DFT results

| Formula | Symmetry | System | experimental value | Theory | Remark | Result |
|---|---|---|---|---|---|---|
| monoclinic AuP2SbSe6 | C2 | constrained to the AgP2SbSe6 lattice | - | r2SCAN+D3(BJ) | - | calculated band gap 1.30 eV |
| Rb4TiPtBr12 | P-3m1 | +1.6% biaxial strain in the (0001) plane, other dimensions held | - | CHGNet 0.3.0+D3(BJ) (machine-learned potential) | - | energy relative to the unstrained cell 1.700 meV/atom; mean in-plane stress, positive in tension 0.527 GPa |
| hexagonal ordered Pd2Ge0.5Si0.5 | P-6m2 | - | - | DFT (PBE) | - | lattice constant a 4.253 Å; lattice constant c 5.704 Å; density 9.782 g/cm³; mean distance to the nearest neighbour 2.573 Å; shortest distance from Si to its first shell of neighbours 2.456 Å; longest distance from Si to its first shell of neighbours 2.456 Å |
| rutile (TiO2) | - | (001) in-plane biaxial strain of -1.2% | unstrained TiO2 (rutile, P42/mnm): a = 4.594 Å, density = 4.2 g/cm³ | DFT (PBEsol) | - | lattice constant a 4.539 Å; lattice constant c 2.967 Å; density 4.339 g/cm³; mean distance to the nearest neighbour 1.945 Å; shortest distance from Ti to its first shell of neighbours 1.945 Å; longest distance from Ti to its first shell of neighbours 1.952 Å |
| orthorhombic Fe2Ga | Cmmm | - | - | DFT (PBEsol) | - | magnetic moment 0.00 μB/atom |
| tetragonal Sn2SbTaO6 | P4/mmm | under 8 GPa | - | DFT (PBE) | - | lattice constant a 4.080 Å; lattice constant c 8.222 Å; density 7.719 g/cm³; mean distance to the nearest neighbour 2.181 Å; mean distance from the Sn site to its 12 nearest neighbours 2.893 Å |
| tetragonal In2Ga2Al3P7 | I-4m2 | uniaxial [001] strain of -2% | - | SevenNet-l3i5 (machine-learned potential) | - | volume 22.2 Å³/atom |
| hexagonal HfFeB | P-62m | - | - | DFT (PBE) | - | density of states within about 0.2 eV of the Fermi level 0.450 states/eV per atom |
| monoclinic Ti7NiSi8 | Pm | (001) in-plane biaxial strain of -1.5% | - | DFT (PBEsol) | - | lattice constant a 6.225 Å; lattice constant b 3.575 Å; lattice constant c 10.06 Å; density 4.589 g/cm³; mean distance to the nearest neighbour 2.432 Å; shortest distance from Ni to its first shell of neighbours 2.268 Å |
| orthorhombic PdPBr | P212121 | (100) in-plane biaxial strain of -0.5% | - | DFT (PBE) | - | longest distance from Pd to its first shell of neighbours 2.629 Å; strain normal to the (100) plane 0.303 % |
| rhombohedral AsI3 | R-3 | under 2 GPa | - | rev-vdW-DF2 | - | electron effective mass 0.35 m_e |
| rhombohedral ordered MnSe0.5Te0.5 | R-3m | [11-20], [1-100] shear strain component = +3.6% | - | DFT (PBE) | - | magnetic moment 0.00 μB/atom |
| tetragonal ordered PbSe0.5Te0.5 | P4/mmm | uniaxial [110] strain of -0.75% | - | DFT (PBE) | without LO-TO splitting | highest zone-center phonon 78 cm-1 |
| orthorhombic Mn2FePtNi12 | Pmmm | - | - | DFT (PBEsol) | - | volume 11.0 Å³/atom |
| tetragonal ordered PbS0.2Te0.8 | I4/mmm | (001) in-plane biaxial strain of -0.75% | - | GFN1-xTB (tight binding) | - | energy relative to the unstrained cell 2.554 meV/atom; mean in-plane stress, positive in tension -1.946 GPa |
| tetragonal WCo2Al | P4/mmm | - | - | r2SCAN meta-GGA | - | volume 12.0 Å³/atom |
| cubic CoFe | Pm-3m | uniaxial [111] strain of +3% | - | DFT (PBEsol) | doubtful | mean Fermi velocity 3.355 10⁵ m/s |
| hexagonal EuPt4In2Al2 | P63/mmc | - | - | PBE+U | - | volume 20.1 Å³/atom |
| monoclinic In2GaAl3P6 | Cm | uniaxial [010] strain of -2% | - | PW91 | - | calculated band gap 1.22 eV |
| monoclinic Pb3SnTi2O9 | Cm | uniaxial [010] strain of -0.5% | - | DFT-LDA | doubtful: the cell may not be fully relaxed | hole mass (harmonic mean over directions) 0.576 m_e; energy relative to the unstrained cell 0.232 meV/atom; uniaxial stress, positive in tension -1.171 GPa |
| cubic AgCu2In | F-43m | under 4 GPa | - | PET-MAD-S 1.6 (machine-learned potential) | - | volume 14.9 Å³/atom |
| 15R-SiC | R3m | +0.5% biaxial strain in the (0001) plane | unstrained SiC (15R, R3m): electron mass = 1 m_e | mBJ | - | electron effective mass 0.38 m_e |
| tetragonal ordered Hf0.75Zr0.25N | I4/mmm | (110) in-plane biaxial strain of +1.2% | - | PET-OMat-S (machine-learned potential) | - | energy relative to the unstrained cell 4.632 meV/atom; mean in-plane stress, positive in tension 5.208 GPa |
| tetragonal HfTaSi2 | P4/mmm | - | - | r2SCAN meta-GGA | - | volume 17.9 Å³/atom |
| FeB-type TiSi | Pnma | - | - | DFT (PBEsol) | doubtful: the average over energy may be far from the value at the Fermi level itself, and can even change the other way | density of states within about 0.2 eV of the Fermi level 0.317 states/eV per atom |
| HfZr7N8 | C2/m | -2.25% biaxial strain in the (001) plane | - | DFT (PBEsol) | - | longest distance from Zr to its first shell of neighbours 2.280 Å; strain normal to the (001) plane 1.900 % |
| trigonal RuCoNiSi6 | P3m1 | (0001) in-plane biaxial strain of -0.75% | - | r2SCAN+rVV10 | - | density of states within about 0.2 eV of the Fermi level 0.304 states/eV per atom |
| tetragonal CsCdSb | P4/nmm | - | - | vdW-DF-cx | without LO-TO splitting | highest zone-center phonon 145 cm-1 |
| monoclinic ordered MoS0.5Se0.75Te0.75 | Pm | - | - | PBE+D3(BJ) | - | shortest distance from Se to its first shell of neighbours 2.515 Å; longest distance from Se to its first shell of neighbours 2.635 Å |
| C1b NiMnSb | - | under 10 GPa | NiMnSb (C1b, F-43m) at ambient pressure: saturation moment per atom = 1.28 μB | DFT (PBEsol) | - | magnetic moment 1.33 μB/atom |
| monoclinic MgSn5O6 | Cm | - | - | DFT-LDA | doubtful: it includes the strain energy of another functional's geometry | formation energy -1.67 eV/atom |
| YMo4N5 | P4/mmm | -3% uniaxial strain along [001] | - | DFT (PBEsol) | - | density of states within about 0.2 eV of the Fermi level 0.705 states/eV per atom; energy relative to the unstrained cell 9.940 meV/atom; uniaxial stress, positive in tension -5.341 GPa |